DFT results

[LDA] BiSb3Te6, two-dimensional (2D) nanosheet: theoretical electronic band gap = 0.71 eV
[PBE+D3(BJ)] trigonal WMoSSe3 in P3m1, -1.6% uniaxial strain along [11-20]: mean strain normal to the load axis = 0.275 %
[PBE] cubic LiIrAl2 in Fm-3m: lattice parameter a = 6.040 Å, density = 7.630 g/cm3, mean NN distance = 2.615 Å; vs measured: a = 6.006 Å (diffraction)
[PBE] ZrTiSiGe in Pm, at 8 GPa: near-Fermi-level density of states (DOS, window half-width ≈ 0.2 eV) = 0.487 states/eV per atom
[PBE] AlN in F-43m: ε∞ (isotropic average) = 4.619; vs measured: electronic permittivity 4.2 (zinc blende)
[GW (G0W0 from PBE)] trigonal AgAlS2 in P3m1: theoretical Eg (direct) = 2.921 eV; vs measured: AgAlS2 (chalcopyrite, I-42d): band gap 3.13 eV
[revPBE] trigonal Ge5Si7 in P3m1: theoretical electronic band gap = 0.64 eV
[PET-MAD-S 1.6 (machine-learned potential)] tetragonal BeHgS2 in P4/mmm (remark: without LO-TO splitting): highest-frequency Γ mode without LO–TO splitting = 355 1/cm